DFT results

Si2N2O [Cmc21] by HSE06@PBE → calculated band gap 6.6 eV
FePdNi [Imm2, orthorhombic] by BLYP → volume 14 Å³/atom
Na2SnWO6 [R-3, rhombohedral] by LAK → mean electron mass 0.75 m_e
SnPbSi6 [R3m, rhombohedral] by PET-OMat-S (machine-learned potential) → bulk modulus 65 GPa
BaCaTi2O6 [Pm, monoclinic] by GGA-PBEsol → calculated band gap 2.1 eV
cubic perovskite cesium lead fluoride, (001)-plane biaxial strain: +0.75% by MACE-MPA-0 (machine-learned potential) → lowest optical phonon at the zone centre (negative if imaginary) -33.29 cm⁻¹
Co [Fm-3m] by MEAM (force field) → shear modulus (Hill average) 88.49 GPa, Young's modulus (Hill average) 230.6 GPa, elastic constant C11 279.9 GPa, elastic constant C12 152.3 GPa, elastic constant C44 110.2 GPa; vs observed: Young's modulus 199.7 GPa (β (fcc), 298 K), C11 225 GPa (298 K), C12 160 GPa (298 K), C44 92 GPa (298 K); Co (P63/mmc): shear modulus 76.8 GPa (single crystal, Voigt-Reuss average of measured single-crystal constants)
W2CoNi [Pmmm, orthorhombic], (001)-plane biaxial strain: +1.5% by GGA-PBE → longest distance from Co to its first shell of neighbours 2.710 Å, strain normal to the (001) plane -0.845 %